First-principles data

Within r2SCAN+rVV10, the (010) surface of Cd4ZnS4Te [Imm2] (8.3 Å film) is found to have an ionisation energy of 5.35 eV.

A sheet of WMo3Se4Te4 [Cm] (3 layers) was studied in DFT-LDA (remark: doubtful), where its ionisation energy equals 5.72 eV.

Within r²SCAN, a (010)-oriented surface of strontium trisulfide [No. 41] (d_slab = 12.1 Å) is found to have an ionisation energy of 5.05 eV.

The (010) surface of In3Al2NP4 [Cm] (3.9 Å film) was studied in r2SCAN+rVV10, where its ionisation energy equals 5.97 eV.

An ultrathin sheet of PbMn2Br6 was studied in GGA-PBEsol, where its ionisation energy equals 5.94 eV.

Within TASK, the (010) surface of NaLiTe [Pnma] (9.1 Å film) is found to have an ionisation energy of 4.74 eV.

The (010) surface of Ag3MnF7 [Cm] (3.5 Å film) was studied in HSE03 (remark: doubtful: this k-mesh is coarse for a metal), where its ionisation energy equals 7.45 eV.

Within r²SCAN, the (010) surface of LiCN [Pnma] (9.1 Å film) is found to have an ionisation energy of 8.01 eV.

Within GGA-PBEsol, the (100) surface of Sr2RuCuO6 [I4/m] (5.2 Å film) is found to have an ionisation energy of 4.86 eV.

Within GGA-PBEsol, a (100)-oriented surface of Ag2GeS2Se [No. 36] (d_slab = 5.9 Å) is found to have an ionisation energy of 5.66 eV.

The (11-20) surface of In3AlAs4 [P3m1] (6.3 Å film) was studied in r²SCAN, where its ionisation energy equals 5.50 eV.

A sheet of C3N2H4I [C2/m] (2 layers) was studied in MS1, where its ionisation energy equals 5.68 eV.

A (001)-oriented surface of gallium vanadate [No. 12] (d_slab = 18.6 Å) was studied in r²SCAN, where its ionisation energy equals 7.25 eV.

Within EV93, an ultrathin sheet of germanium monosulfide [No. 156] (layer count 3) (remark: doubtful) is found to have an ionisation energy of 5.91 eV. In experiments on GeS (orthorhombic (GeS-type, Pnma)), the ionisation energy is 5.7 eV (photoemission).

Within HSE, a (11-20)-oriented surface of NaRhS2 [No. 164] (d_slab = 10.8 Å) is found to have an ionisation energy of 5.34 eV.

Within r²SCAN, the (110) surface of NaAuC2 [P4/mmm] (10.5 Å film) is found to have an ionisation energy of 5.58 eV.

In at the Al position (In_Al) in a sheet of AlAsSiS (site fraction 1/12) was studied in HSE12s (remark: doubtful), where its ionisation energy equals 6.39 eV.

A (11-20)-oriented surface of Cs4KH5 [No. 166] (d_slab = 8.6 Å) was studied in r²SCAN, where its ionisation energy equals 3.17 eV.

Within r²SCAN, S at the Se position (S_Se) in a sheet of SbSeCl (site fraction 1/10) is found to have an ionisation energy of 6.19 eV.

Within HSE12s, the (100) surface of Ga4Al2AsSb5 [C2] (19.2 Å film) is found to have an ionisation energy of 5.07 eV.

Within r²SCAN, a (001)-oriented surface of Ca2MgO3 [No. 71] (d_slab = 9.8 Å) is found to have an ionisation energy of 3.45 eV.

Within rVV10, an ultrathin sheet of Ga2TeSe [No. 12] (number of layers: 1) is found to have an ionisation energy of 5.63 eV.

Within HSEsol, the (010) surface of Ca2VO4 [Pbam] (9.2 Å film) is found to have an ionisation energy of 4.38 eV.

A (100)-oriented surface of In3Ga2P5 [No. 44] (d_slab = 8.0 Å) was studied in WC, where its ionisation energy equals 5.28 eV.